Simulation summary

[PBE] AlTaO4 [I-4m2], -1% biaxial strain in the (001) plane: static relative permittivity = 15.5
[PBE] Ca1 Cl1 F1 [P6_3/mmc, No. 194], biaxially strained by -1% in the (11-20) plane: static relative permittivity = 33.6
[r2SCAN] ordered Sn0.125Si0.875C [P3m1, No. 156]: static relative permittivity = 10.4
[PBE] Cl1 Tl1 [Fm-3m, No. 225]: static relative permittivity = 23.7; vs experimental value: Cl1 Tl1 (CsCl type, Pm-3m): static permittivity = 31.9 (infrared reflectivity oscillator fit)
[PBE+D3(BJ)] Ga4SeS3 [P3m1], -2.4% biaxial strain in the (0001) plane, other dimensions held: static relative permittivity = 9.2
[PBE] Ca1 F2 [P4_2/mnm, No. 136], (001) biaxial strain, ε∥ = +3.6%, ε⊥ = 0: static relative permittivity = 7.1; vs experimental value: unstrained Ca1 F2 (fluorite, Fm-3m): static permittivity = 6.8 (298 K, colourless)
[PBEsol] Pb2ZrTiO6 [P4mm], -3% biaxial strain in the (100) plane, other dimensions held: static relative permittivity = 175.8; vs experimental value: PbZr0.5Ti0.5O3 (tetragonal perovskite, mainly c-axis oriented, slight rhombohedral content, P4mm): static permittivity = 250 (film, along c, 300 K, LCR meter)
[PBE] diamond (C), biaxially strained by +1% in the (001) plane: static relative permittivity = 5.9; vs experimental value: unstrained C (cubic, Fd-3m): static permittivity = 5.7